According to DFT (PBEsol), CeCoGeH (space group P4/nmm) has a V/N of 14 Å³/atom. Experiment gives it a volume of 15.78 Å³/atom (diffraction).
According to SevenNet-l3i5 (machine-learned potential), Sc4Au2TlCd (space group P4/mmm) ((1,1) superlattice) has a V/N of 22 Å³/atom.
According to DFT (PBEsol), LiCu4In (space group F-43m) has a V/N of 14 Å³/atom.
According to DFT-LDA, TiMoS2Se2 (space group P3m1) has a V/N of 19 Å³/atom.
At the rMS-RPBEl level, Rh2Ag (space group P-3m1) shows a V/N of 15 Å³/atom.
According to HSE06 hybrid DFT, ramsdellite-type TiO2 has a V/N of 11 Å³/atom. Experiment gives TiO2 (Pnma) a volume of 11.43 Å³/atom (diffraction).
According to r2SCAN meta-GGA, Ba2SnPbO6 (space group P4/mmm) (2 + 2 superlattice) has a V/N of 15 Å³/atom.
According to r2SCAN meta-GGA, TiMgGa (space group P6_3/mmc) has a V/N of 17 Å³/atom.
At the DFT (PBEsol) level, BaCaCuZn4Ge3 (space group P-4m2) (2 + 2 superlattice) shows a V/N of 19 Å³/atom.
At the SevenNet-l3i5 (machine-learned potential) level, Ga2SbAs (space group P3m1) (4 + 4 superlattice) shows a V/N of 27 Å³/atom.
At the MACE-MPA-0 (machine-learned potential) level, Rh6FeIr (space group P-3m1) (2 + 2 superlattice) shows a V/N of 14 Å³/atom.
At the DFT (PBEsol) level, RuAl2 (space group Pnma) shows a V/N of 14 Å³/atom.
According to DFT (PBEsol), Ta4W2TiAl (space group P4/mmm) (2 + 2 superlattice) has a V/N of 17 Å³/atom.
At the r2SCAN meta-GGA level, IrSi2 (space group C2/m) shows a V/N of 15 Å³/atom.
According to MACE-MPA-0 (machine-learned potential), Sr2Ca2NiCo3 (space group Pmm2) ((1,1) superlattice) has a V/N of 25 Å³/atom.
At the r2SCAN meta-GGA level, LaNiSnSi (space group Cmcm) shows a V/N of 21 Å³/atom.